orthorhombic ZrSi3O8 [Fmm2, no. 42], biaxially strained by +1.5% in the (100) plane by PBEsol => total energy per atom referenced to zero strain 3.498 meV/atom, average in-plane normal stress (+ tensile, − compressive) 1.965 GPa
cubic tungstia, biaxially strained by +1.6% in the (001) plane by PET-OMat-S (machine-learned potential) => frequency of the lowest Γ-point optical mode (negative values denote imaginary frequencies) -99.55 cm-1
B2 MnHg by revTPSS (remark: doubtful: it includes the strain energy of another functional's geometry) => ΔEf 0.2 eV atom⁻¹; vs measured: formation enthalpy -0.0217 eV/atom
GeBi2Te4, free-standing 2D crystal, uniaxial strain of +0.8% in the sheet plane, transverse to the shortest primitive vector by PW91 => reciprocal of the direction-averaged inverse hole effective mass 0.634 m0
tetragonal BST 50/50 [P4/mmm, no. 123] by PBEsol (remark: doubtful) => reciprocal of the direction-averaged inverse hole effective mass 1.111 m0
GeSSe, free-standing 2D crystal, in-plane εxx = εyy = +1% by PBEsol (remark: doubtful) => IP 6.1 eV
orthorhombic CsPdCoF5 [Imma, no. 74] by PBE+U => net spin moment 0.0 μ_B/atom
tetragonal Pb2TiSnO6 [P4mm, no. 99], uniaxial strain ε = +2% along [110] by LDA (remark: doubtful: it relaxed to a cell whose proportions differ from the given one's by over 8%) => volume 13 A^3/atom
tetragonal Li2ClF [P4/mmm, no. 123], uniaxial strain ε = -1.5% along [100] by PBEsol => calculated minimum direct band gap 6.341 eV
cubic Pr3InC [Pm-3m, no. 221] by SevenNet-l3i5 (machine-learned potential) => ΔEf -0.3 eV atom⁻¹
orthorhombic BaSrGa4 [Pmmm, no. 47] by PBE => volumetric mass density 4.987 g/cm³, average nearest-neighbor distance 2.869 Å, a-axis lattice constant 4.406 Å, lattice parameter b 4.988 Å, cell length c 7.633 Å, average of the 12 shortest interatomic distances from the Sr site 3.553 Å
rhombohedral PbGeSeTe [R3m, no. 160] by MACE-MPA-0 (machine-learned potential) => ΔEf -0.3 eV atom⁻¹
CaSi2 [Fm-3m] by r2SCAN => volume 24 A^3/atom; vs measured: CaSi2 (P-3m1): volume 22.25 Å³/atom (diffraction)
orthorhombic HfNb2Si3 [Cmmm, no. 65] by PBEsol => ΔEf -0.4 eV atom⁻¹
rhombohedral AuCu3O2 [R-3m, no. 166] by PBE+D3(BJ) => calculated minimum direct band gap 0.448 eV
hexagonal SiGe [P-6m2, no. 187], under 0.5 GPa by SCAN => volume 21 A^3/atom